Computed values

YSc$_5$SiSe$_3$S$_2$ (Cm) by r²SCAN -> ρ 4.385 g/cm^3, average nearest-neighbor distance ⟨d$_{NN}$⟩ 2.654 angstrom, unit-cell edge length a 6.645 angstrom, b lattice parameter 11.51 angstrom, c-axis lattice parameter 6.744 angstrom, β angle of the conventional unit cell 109.3 deg
PdAuIn$_4$ (P4/mmm) by PET-OMat-S (machine-learned potential) -> single-crystal elastic constant C44 28.30 GPa, Poisson's ratio from the Hill-averaged bulk and shear moduli 0.306, longitudinal acoustic velocity (polycrystalline average) 3.164 km/s, transverse elastic wave velocity in the polycrystal 1.673 km/s, Θ$_D$ (elastic) 194.1 K
NiAgAl2 (P4/mmm), Fe substituting for Ni, 1 in 8 by OFR2 (remark: doubtful) -> net spin magnetisation per cell 1.731 μB
TaCu$_2$Zn$_3$ (P4/mmm) by PET-MAD-S 1.6 (machine-learned potential) -> volume 14 Å³ per atom
MgMn$_2$F$_6$ (R$\bar{3}$), (0001) slab, film thickness 15.2 Å by r²SCAN (remark: doubtful: the cell's symmetry or starting geometry may have kept it from a lower structure) -> specific surface energy 0.4 J m-2
ZrFe2OsB2 (Cmmm) by PBEsol (remark: doubtful: the cell and its end members may not have kept one structure) -> excess enthalpy over a mechanical mixture of P6/mmm ZrFe$_3$B$_2$ and P6/mmm ZrOs$_3$B$_2$ -8.043 meV atom⁻¹
TaNbVW (F$\bar{4}$3m), (110) slab, film thickness 4.5 Å by r2SCAN+SOC -> density of states N(E) averaged over approximately E$_F$ ± 0.2 eV 1.559 states/eV per atom
MoNiSi (Pnma), (010) slab, film thickness 9.0 Å by r2SCAN+SOC -> specific surface energy 2.8 J m-2
ZrTiV$_2$Mo$_4$N$_8$ (C2/m) by vdW-DF3-opt1 -> density of states N(E) averaged over approximately E$_F$ ± 0.4 eV 0.442 states/eV per atom
Nb$_2$VW (P4/mmm), neutral vanadium-on-Nb antisite, calculated in a cell of 32 atoms by PBEsol (remark: not the ground state; doubtful) -> density of states N(E) averaged over approximately E$_F$ ± 0.4 eV 1.213 states/eV per atom
Ca4IrO6 (R-3c) by r²SCAN -> highest spin moment of any atom 0.508 μB; vs lab value: ordered moment = 0.42 μB (for Ir, taking the moments' arrangement from a calculation, at 4 K, by neutron diffraction, on a powder)
BaPtIn$_3$ (P4/nmm), Va$_\text{Pt}^{×}$, vs. pure elements, 30 atoms/cell by PBEsol -> ΔE$_f$ 1.6 eV
FePt2Zn (P4/mmm) by SevenNet-0 (machine-learned potential) -> single-crystal elastic constant C11 161.2 GPa, single-crystal elastic constant C12 163.2 GPa, single-crystal elastic constant C13 149.3 GPa, single-crystal elastic constant C33 223.5 GPa, single-crystal elastic constant C44 44.86 GPa
LaAgSeTe (R$\bar{3}$m), Se$_\text{i}^{×}$, vs. pure elements, 32 atoms/cell by LDA (remark: doubtful: it includes the strain energy of another functional's geometry) -> ΔE$_f$ -0.2 eV
CrAl$_3$, (0001) slab, around 9 Å in thickness by MS0 -> magnetic moment per atom 0.7 μB/atom
NbW$_5$Mo$_4$ (P4/mmm), (110) slab, film thickness 4.5 Å by HISS -> work function φ 4.7 eV
TaSn3S6Se2 (Pm) by rev-vdW-DF2 -> density of states N(E) averaged over approximately E$_F$ ± 0.4 eV 0.184 states/eV per atom
La7YCo3 (P3), neutral Co vacancy, 33-atom cell by LDA -> density of states N(E) averaged over approximately E$_F$ ± 0.4 eV 1.176 states/eV per atom
Mn$_2$GeO$_4$ (manganese orthogermanate) (Pbam), (010) slab, film thickness 9.3 Å by HSE06 (remark: not the ground state) -> calculated band gap 1.9 eV
YZn$_2$O$_6$ (P$\bar{3}$1m) by r²SCAN -> density of states N(E) averaged over approximately E$_F$ ± 0.4 eV 1.115 states/eV per atom
Hf2InB2 (Cmmm) by PBEsol -> formation enthalpy -0.7 eV/atom
GdPd2Si (Pnma), (100) surface, 3.7 Å film by HSE06 -> density of states N(E) averaged over approximately E$_F$ ± 0.2 eV 0.490 states/eV per atom, DOS spin polarization near E$_F$ 31.74 %, highest spin moment of any atom 7.128 μB
laurionite-type SrHOI, (010) slab, film thickness 4.2 Å by HSE06 -> calculated band gap 5.1 eV
Ta5NbRh2 (P-4m2), neutral Ta-on-Rh antisite, 32-atom cell by PBEsol -> density of states N(E) averaged over approximately E$_F$ ± 0.4 eV 0.716 states/eV per atom
LiCu$_2$AgO$_4$ (Pmm2) by HSE06 (remark: doubtful: a missing or small moment may come from starting with too little spin, or none) -> calculated band gap 0.0 eV
BaIrO$_5$ (P$\bar{1}$) by HSE06 (remark: doubtful: it includes the strain energy of another functional's geometry) -> formation enthalpy -0.9 eV/atom
LaPdCuSn2 (P21/m), (100) surface, 9.1 Å film by PBEsol -> specific surface energy 1.1 J m-2
PtNiSb$_4$ (P2/m), Va$_\text{Ni}^{×}$, vs. pure elements, 24 atoms/cell by PET-OMat-S (machine-learned potential) -> ΔE$_f$ 1.7 eV
Mg$_2$YAu (Cmcm), (110) slab, film thickness 12.1 Å by r2SCAN+SOC -> density of states N(E) averaged over approximately E$_F$ ± 0.2 eV 0.617 states/eV per atom
NbV$_2$Ga$_2$ (P4/mbm), Fe$_\text{V}$, substituted fraction x = 1/12 by r²SCAN (remark: doubtful: it includes the strain energy of another functional's geometry) -> substitution energy 0.9 eV
CoSeBr (Pmmn), Co$_\text{Se}^{×}$, calculated in a cell of 24 atoms by r2SCAN+rVV10 -> density of states N(E) averaged over approximately E$_F$ ± 0.4 eV 0.377 states/eV per atom, DOS spin polarization near E$_F$ -7.52 %, net spin magnetisation per cell 7.164 μB, highest spin moment of any atom 2.285 μB
Fe$_4$Pd$_3$Pt$_2$ (Imm2) by HISS (remark: doubtful: the cells may differ in a second way, such as a distortion that only some of them made, so their differences needn't come from the stated change) -> highest spin moment of any atom 3.651 μB